Calculated properties

[LDA] MgZn3O4 (P3m1): m_h* (harmonic average over directions) = 0.657 mₑ
[r²SCAN] trigonal Bi2Mg3: cell volume per atom = 28 Å³/atom
[optB86b-vdW] Ta2O5 (#12), (100) biaxial strain, ε = +1%: m_h* (harmonic average over directions) = 1.317 mₑ
[MACE-MPA-0 (machine-learned potential)] Cu3BiS3 (#148) (remark: without LO-TO splitting): top zone-centre optical mode = 258 1/cm [experiment: Cu3BiS3 (P212121): highest zone-centre phonon = 331 cm⁻¹ (film, Raman)]
[LDA] TiAsCl (P3m1): second-order elastic constant C13 = 11.34 GPa, second-order elastic constant C33 = 50.02 GPa, second-order elastic constant C44 = 14.42 GPa
[MACE-MPA-0 (machine-learned potential)] GeSSe (#24) (remark: without LO-TO splitting): top zone-centre optical mode = 337 1/cm
[optB88-vdW] ordered Ta0.5Nb0.5Si2 (#3): computed band gap = 0.0 eV
[EAM (force field)] η2-AlCu (C2/m), +1.6% uniaxial strain along [100]: cell volume per atom = 14 Å³/atom [experiment: unstrained AlCu (C2/m): volume = 14.03 Å³/atom (diffraction)]
[r²SCAN] VTi (#59) (remark: doubtful: it includes the strain energy of another functional's geometry): enthalpy of formation = 0.2 eV atom⁻¹
[r²SCAN] ordered Si0.5Ge0.5 (#6): computed band gap = 0.5 eV [experiment: Si0.5Ge0.5 (alloy, amorphous): optical gap = 1.45 eV (film, hydrogenated a-Si,Ge:H, about 50 at.% Ge, glow discharge, Tauc plot)]
[MACE-MPA-0 (machine-learned potential)] InCuGdO4 (#107), pressure: 2 GPa: cell volume per atom = 12 Å³/atom
[GGA-PBE] Mg2Ba (#194): DOS near E_F (about ±0.4 eV) = 0.856 states/eV per atom
[r²SCAN] ordered W0.5Mo0.5O3 (#65), pressure: 5 GPa: computed band gap = 0.6 eV
[optB88-vdW] GaBN2 (#156): cell volume per atom = 9 Å³/atom
[GGA-PBE] ordered Hf0.75Zr0.25O2 (#115): computed minimum vertical band gap = 4.497 eV
[optB86b-vdW] Li2GeWO6 (#148), +3.6% biaxial strain parallel to (10-10), zero out-of-plane strain: computed band gap = 2.2 eV
[GGA-PBEsol] TiMoRu2 (P4/mmm) (remark: without LO-TO splitting): top zone-centre optical mode = 283 1/cm
[r²SCAN] Hf11VO24 (Pmm2): net spin moment = 0.0 μ_B/atom
[GGA-PBE] W2MoSi6 (C222), +1% biaxial strain in the (001) plane: cell volume per atom = 14 Å³/atom
[r²SCAN] ordered CdS0.5Te0.25Se0.25 (#38): m_e* = 0.11 mₑ
[PET-OMat-S (machine-learned potential)] TaNb4N5 (R-3m): compression modulus = 274 GPa
[MACE-MPA-0 (machine-learned potential)] MnCsI3 (#194): cell volume per atom = 43 Å³/atom [experiment: volume = 40.42 Å³/atom (diffraction)]
[SevenNet-0+D3(BJ) (machine-learned potential)] Al2GaIn4P7 (#160), +3% uniaxial deformation along [11-20]: cell volume per atom = 23 Å³/atom
[GGA-PBE] HfSi3O8 (#71), same cell size and shape as GeSi3O8: computed band gap = 3.9 eV